DFT results

Task: estimate the SevenNet-l3i5 (machine-learned potential) result for AgPd₈ in I4/mmm.
Answer: ΔHf -0.01 eV per atom

Task: estimate the r²SCAN result for TiAg₄Te₂S₂ in C2.
Answer: harmonic average of the effective mass of holes over crystal directions 0.929 mₑ, highest zone-center phonon frequency of the computed cell 385.5 cm^-1 and enthalpy of mixing ΔH_mix from the I-42m end members Ag₄TiTe₄ and Ag₄TiS₄ 2.171 meV per atom

Q: What does r²SCAN give for CdPb₂Se₂Te in P3m1 (remark: without LO-TO splitting)?
A: The highest-frequency Γ mode without LO–TO splitting is 148 cm^-1.

Task: estimate the r²SCAN result for Tl₂La₂SSe₃ in P3m1.
Answer: calculated VBM–CBM gap 2.03 eV

Q: What does PBEsol+DMFT give for V₃Te in Pm-3m?
A: The maximum dynamically screened moment of a d shell in the paramagnetic state is 0.233 μ_B, the largest unscreened (instantaneous) d-shell local moment is 1.843 μ_B and the quasiparticle mass renormalisation is 1.339.

Q: What does MACE-MPA-0 (machine-learned potential) give for GaNaGeO₄ in I-4?
A: The mean atomic volume is 15.1 A^3/atom.

Q: What does GGA-PBEsol give for SnSiO4 in I-4?
A: The calculated smallest direct gap is 3.522 eV.

Q: What does HSE give for Cd₂MgTe₃ in P3m1?
A: The calculated VBM–CBM gap is 1.91 eV.

Q: What does PET-OMat-S (machine-learned potential) give for CdHgSSe in P6₃mc?
A: The ΔHf is -0.38 eV per atom.

Task: estimate the GGA-PBEsol result for YCdAsSe in R3m.
Answer: Debye temperature from elastic constants 137.8 K

In experiments on unstrained SrCO3 (Pnma), the volume is 12.76 Å³/atom (diffraction).
Task: estimate the HSE result for strontium carbonate (SrCO₃) in R3m (uniaxial [0001] strain of +0.75%).
Answer: mean atomic volume 13.2 A^3/atom

Q: What does rSCAN give for InCaSr₂N₃ in P4/mmm?
A: The electronic density of states near the Fermi level (within about 0.2 eV) is 0.227 states/eV per atom.

Task: estimate the MACE-MPA-0 (machine-learned potential) result for Al₂Ni₃ZnTi₂ in P-4m2.
Answer: min. optical phonon freq. at Γ (imag. as negative) 45.07 cm^-1

Q: What does HSE give for Hg8S6TeSe in Pm?
A: The calculated VBM–CBM gap is 0.25 eV.

Q: What does HSE give for Ga₂FeSi in P6₃/mmc (under biaxial strain of -1.2% in the (0001) plane) (remark: without LO-TO splitting)?
A: The highest-frequency Γ mode without LO–TO splitting is 406 cm^-1.

Task: estimate the GGA-PBEsol result for SrRuIrO6 in P312 (remark: without LO-TO splitting).
Answer: highest-frequency Γ mode without LO–TO splitting 652 cm^-1

Q: What does GGA-PBEsol give for Ag₅Cu₂ in C2/m (lattice fixed to that of Pt₂Ag₅)?
A: The min. optical phonon freq. at Γ (imag. as negative) is 64.52 cm^-1.

Task: estimate the GGA-PBEsol result for ZnCd₃S₄ in P-43m (P = 1.5 GPa).
Answer: mean atomic volume 22.8 A^3/atom

Task: estimate the r2SCAN+D3(BJ) result for Ti₃S₅O in P31m.
Answer: density 3.199 g/cm³, average nearest-neighbor distance ⟨dNN⟩ 2.212 Å, lattice parameter along the a axis 5.773 Å, length of lattice vector c 5.753 Å, mean interatomic distance between sulfur and its 3 nearest neighbouring atoms 2.421 Å and mean interatomic distance between oxygen and its 3 nearest neighbouring atoms 1.960 Å

Task: estimate the HISS result for Th2SiGeSe2 in Immm.
Answer: electronic density of states near the Fermi level (within about 0.4 eV) 0.117 states/eV per atom

Q: What does WC give for calcium metatantalate (CaTa₂O₆) in P4/mmm (remark: doubtful: it includes the strain energy of another functional's geometry)?
A: The ΔHf is -3.02 eV per atom.

Task: estimate the HSE result for V₂BC in Amm2.
Answer: bulk elastic modulus 336 GPa

Task: estimate the HISS result for germanium disulphide (GeS₂) in I-42d (under biaxial strain of -1.5% in the (001) plane).
Answer: min. optical phonon freq. at Γ (imag. as negative) 105.1 cm^-1

Q: What does MACE-MPA-0+D3(BJ) (machine-learned potential) give for GaAlY₂O₄S₂ in I4mm?
A: The isotropic shear modulus μ (Hill approximation) is 64.54 GPa, the aggregate Young's modulus Y (VRH) is 164.9 GPa, the highest zone-center phonon frequency of the computed cell is 672.9 cm^-1, the enthalpy of mixing ΔH_mix from the P4mm end members YAlO₂S and YGaO₂S is 0.352 meV per atom, the Voigt-Reuss-Hill Poisson ratio ν_VRH is 0.278 and the polycrystalline longitudinal sound velocity is 6.833 km s⁻¹.

Q: What does MACE-MPA-0 (machine-learned potential) give for Cd3SbBr2Cl in Pm?
A: The isotropic shear modulus μ (Hill approximation) is 4.01 GPa, the aggregate Young's modulus Y (VRH) is 10.93 GPa, the highest zone-center phonon frequency of the computed cell is 213.0 cm^-1, the enthalpy of mixing ΔH_mix from the Pm end members Cd₃SbBr₃ and Cd₃SbCl₃ is -3.699 meV per atom, the Voigt-Reuss-Hill Poisson ratio ν_VRH is 0.363 and the polycrystalline longitudinal sound velocity is 2.182 km s⁻¹.

Task: estimate the r2SCAN+SOC result for Mo₂Hf₂C₃ in I4/mmm.
Answer: electronic density of states near the Fermi level (within about 0.2 eV) 0.446 states/eV per atom

Task: estimate the LDA result for SnTaBa₂O₆ in P4/mmm.
Answer: ΔHf -2.99 eV per atom

Task: estimate the PET-MAD-S 1.6 (machine-learned potential) result for Ta₃Ge₄Si₂ in C222.
Answer: bulk elastic modulus 148 GPa

Task: estimate the PET-OMAD-S (machine-learned potential) result for SnZn₃S₄ in P4/mmm (remark: without LO-TO splitting).
Answer: highest-frequency Γ mode without LO–TO splitting 299 cm^-1

Task: estimate the optB86b-vdW result for Cr2MoIr6Zn3 in Cmmm (remark: doubtful: it includes the strain energy of another functional's geometry).
Answer: enthalpy of mixing ΔH_mix from the P4/mmm end members MoIr₂Zn and CrIr₂Zn 6.433 meV per atom

Task: estimate the r²SCAN result for Rb₄HCl₂Br in P2/m.
Answer: calculated smallest direct gap 4.167 eV

Q: What does GFN1-xTB (tight binding) give for MoSe3 in Im-3?
A: The highest zone-center phonon frequency of the computed cell is 240.0 cm^-1.